Computed values

Formula & Symmetry & Case & Functional & Volume [Å³ per atom] & measured \\
\hline
Cu2O & Pn-3m & +2.4% biaxial strain in the (111) plane & PW91 & 13.4 & unstrained Cu2O (Pn-3m): volume = 12.97 Å³/atom (diffraction) \\
ZrIr4Al & F-43m & - & DFT-LDA & 15.8 & - \\
YGaTe2H2 & Pmm2 & - & DFT (PBEsol) & 18.9 & - \\
MgMo4Al & #12 & +1.2% (001) biaxial strain & PET-OMat-S (machine-learned potential) & 16.5 & - \\
layered hexagonal aluminium nitride & - & -0.75% (10-10) biaxial strain & rev-vdW-DF2 & 9.8 & unstrained AlN (P63mc): volume = 10.43 Å³/atom (diffraction) \\
potassium hafnium fluoride & #225 & - & DFT-LDA & 15.1 & - \\
Hf2CN & #59 & -1.6% (100) biaxial strain & DFT (PBE) & 11.9 & - \\
2H-SnS2 & P-3m1 & - & DFT-LDA & 21.7 & - \\
NbCo2Ni & #123 & - & PET-OMat-S (machine-learned potential) & 12.7 & - \\
ordered Hg0.5Zn0.5Se0.5Te0.5 & #3 & -1.5% (001) biaxial strain & DFT (PBEsol) & 24.7 & - \\
MgZn2O3 & #36 & - & MACE-MPA-0 (machine-learned potential) & 12.3 & - \\
Pt4TiSi3 & #6 & - & DFT (PBEsol) & 15.4 & - \\
cubic rhenium(VI) oxide & - & - & PET-MAD-S 1.6 (machine-learned potential) & 13.1 & volume = 13.02 Å³/atom (diffraction) \\
AlRhCo2 & R-3m & - & DFT (PBEsol) & 11.9 & - \\
Ti4Co7Ge6 & #229 & - & DFT (PBEsol) & 12.8 & - \\
LaAuO2 & R-3m & at 10 GPa & SevenNet-l3i5 (machine-learned potential) & 18.1 & - \\